Task: estimate the r²SCAN+rVV10 result for a (310)-oriented surface of Ba$_4$O$_3$ (space group Pm-3m, #221).
Answer: work function 2.3 eV

Task: estimate the DFT-r2SCAN result for Sc$_2$ReSi$_2$ (space group C2/m, #12).
Answer: volume 18 Å³/atom

Task: estimate the r²SCAN+U result for Mg$_7$NiO$_8$ (space group P4/mmm, #123).
Answer: formation energy -2.8 eV/atom

Task: estimate the DFT-r2SCAN result for BaMg$_4$Ag (space group Pmma, #51).
Answer: net magnetic moment 0.0 μB/atom

Q: What does HSE06+D3 give for ilmenite-type AgSbO$_3$?
A: The computed least direct gap is 1.97 eV, the density is 6.84 g/cm³ and the energy above competing phases is 19 meV/atom.
In the lab, AgSbO3 (Fd-3m) shows a band gap of 2.3 eV (powder, spectroscopic ellipsometry).

Task: estimate the DFT-r2SCAN result for Mg$_3$Ni$_4$Al$_2$ (space group P-3m1, #164).
Answer: density 5.00 g/cm³, energy above competing phases 92 meV/atom, cohesive energy 3.74 eV/atom and states at Fermi level 0.39 per eV per atom

Q: What does DFT-r2SCAN give for Zr$_3$Tc$_2$Zn (space group P-3m1, #164)?
A: The net magnetic moment is 0.0 μB/atom.

Task: estimate the DFT-r2SCAN result for Pd$_2$Cu$_5$Ga (space group P4/mmm, #123).
Answer: volume 13 Å³/atom

Task: estimate the r²SCAN, of the electrons alone, at long wavelengths result for Sc$_4$In$_2$O$_9$ (space group P-3c1, #165).
Answer: birefringence 0.065 and refractive index 2.081

Q: What does r²SCAN, intrinsic part, bands filled at 300 K give for AlSnBi (space group I4mm)?
A: The spin Hall conductivity in r2SCAN with the spin along its own flow is 674 ħ/e S/cm and the spin Hall conductivity in r2SCAN is 881 ħ/e S/cm.

Task: estimate the DFT-r2SCAN result for a (213)-oriented surface of SrNiSn$_3$ (space group I4mm, #107) (nonmagnetic calculation).
Answer: surface energy 0.7 J/m2

Task: estimate the r²SCAN+rVV10 result for SrIn2As2 (space group P63/mmc).
Answer: lowest frequency by r2SCAN with dispersion forces among the optical phonons at the zone's centre and the waves that double the cell 21 cm⁻¹

Task: estimate the Ziman's formula (on r²SCAN's electron-phonon coupling, with PBEsol's spin-orbit correction) result for TaPd (space group P4/nmm, #129).
Answer: rise of the phonon-limited resistivity with temperature at 300 K in r2SCAN, with any correction for spin-orbit coupling 0.353 % per K

Task: estimate the DFT-r2SCAN result for Tm$_6$Pd$_2$Al (space group Immm, #71).
Answer: shear modulus 31 GPa and Young's modulus 82 GPa

Task: estimate the r²SCAN+rVV10 result for Sr$_2$MgH$_6$ (space group P-3, #147) (temperature: 300).
Answer: lattice thermal conductivity along c at 300 K by the Boltzmann equation in r2SCAN 8.03 W/(m K)

Task: estimate the AMSET (on r²SCAN+U's bands) result for BaPdS$_2$ (space group Cmcm, #63).
Answer: mobility of electrons in the photodiode 13.1 cm²/(V s) and mobility of holes in the photodiode 2.3 cm²/(V s)

Q: What does DFT-HSE06 give for Cs$_2$TeO$_3$ (space group P321, #150)?
A: The computed band gap is 4.7 eV.

Task: estimate the perturbation theory (r²SCAN) result for BaSiP$_2$ (space group C2/c, #15) (temperature: 600, bands: hse06, carriers: holes, doping: 19).
Answer: electronic permittivity, as AMSET was given it 8.3

Q: What does DFT-HSE06 give for Li$_5$NCl$_2$ (space group R-3m, #166)?
A: The computed band gap is 3.1 eV.

Task: estimate the DFT-r2SCAN result for Nb$_5$In (space group Cmmm, #65).
Answer: spread of the superconducting gap over the Fermi surface in r2SCAN, with any correction for spin-orbit coupling 36 %, London penetration depth without defects in r2SCAN, with any correction for spin-orbit coupling 59 nm, coherence length without defects in r2SCAN, with any correction for spin-orbit coupling 99 nm, product of λ and the phonons' mean square energy in r2SCAN, with any correction for spin-orbit coupling 208 meV² and logarithmic mean energy of the phonons that couple in r2SCAN, with any correction for spin-orbit coupling 15.6 meV

Task: estimate the B3LYP result for CuMg$_2$GaS$_4$ (space group I-42m, #121).
Answer: static dielectric constant 8

Task: estimate the DFT-r2SCAN result for La$_4$Bi$_2$O (space group I4/mmm, #139).
Answer: ratio of the second-greatest to the greatest of the three principal plasma energies 1, share of sunlight that a flat surface absorbs 57 %, transmittance of daylight through a film 10 nm thick 43 %, plasmonic quality −ε1/ε2 at 633 nm 0.00, reflectance at 633 nm 36 % and contrast of the reflectance between polarisations at 633 nm 1 points

Q: What does Boltzmann equation in the hybrid HSE06 give for DyTiSbO$_6$ (space group P312, #149)?
A: The share of the lattice thermal conductivity that is tunnelling between modes at 300 K by the Boltzmann equation in HSE06 is 3.04 %, the ratio of the best direction's lattice thermal conductivity to the worst's at 300 K by the Boltzmann equation in HSE06 is 1.21, the lattice thermal conductivity in HSE06 at 300 K in the worst direction is 6.33 W/(m K), the mean width of the phonons, as a share of their frequency, at 300 K by the Boltzmann equation in HSE06 is 1.68 % and the mean lattice thermal conductivity at 300 K by the Boltzmann equation in HSE06 is 7.22 W/(m K).

Task: estimate the r²SCAN+rVV10 result for SrLa$_3$Te$_4$ (space group R-3m, #166).
Answer: density 6.12 g/cm³, energy above competing phases 15 meV/atom, cohesive energy 4.96 eV/atom and states at Fermi level 0.59 per eV per atom

Task: estimate the r²SCANh result for La$_3$SbO$_3$ (space group C2/m, #12) (remark: without LO-TO splitting).
Answer: highest zone-center phonon frequency 474 cm-1

Task: estimate the DFT-r2SCAN result for Co$_3$Pd$_4$ (space group C2/m, #12).
Answer: formation energy 0.0 eV/atom

Task: estimate the r²SCAN+rVV10 result for Zn$_4$Se$_3$S (space group I-42m, #121).
Answer: shear modulus 31 GPa and Young's modulus 81 GPa

Task: estimate the r²SCAN+rVV10 result for Zr$_3$WN$_6$ (space group Cmc2$_1$, #36).
Answer: density 7.25 g/cm³, energy above competing phases -6 meV/atom and cohesive energy 6.99 eV/atom

Q: What does Eliashberg theory (on r²SCAN's linear response, with PBEsol's spin-orbit correction) give for W2CoB2 (space group Immm)?
A: The Sommerfeld coefficient γ in r2SCAN, with any correction for spin-orbit coupling is 8.19 mJ/(mol K²), the superconducting temperature by anisotropic Eliashberg theory in r2SCAN, with any correction for spin-orbit coupling is 0.3 K, the electron-phonon coupling λ is 0.34, the superconducting temperature by isotropic Eliashberg theory in r2SCAN, with any correction for spin-orbit coupling is 0.1 K, the London penetration depth without defects in r2SCAN, with any correction for spin-orbit coupling is 55 nm and the coherence length without defects in r2SCAN, with any correction for spin-orbit coupling is 2957 nm.

Task: estimate the DFT-HSE06 result for La$_2$SnO$_5$ (space group Pnma, #62).
Answer: computed least direct gap 4.63 eV

Q: What does DFT-r2SCAN give for Al$_3$BN$_4$ (space group Cm, #8)?
A: The density is 3.30 g/cm³, the energy above competing phases is 259 meV/atom and the cohesive energy is 5.82 eV/atom.

Q: What does an optimally tuned hybrid (PBE-based) give for Ag$_2$Al$_2$Te$_3$Se (space group C2, #5)?
A: The tuned share of exact exchange at short range is 34.5 % and the spread of the Wannier function that it's tuned on is 3.09 Å².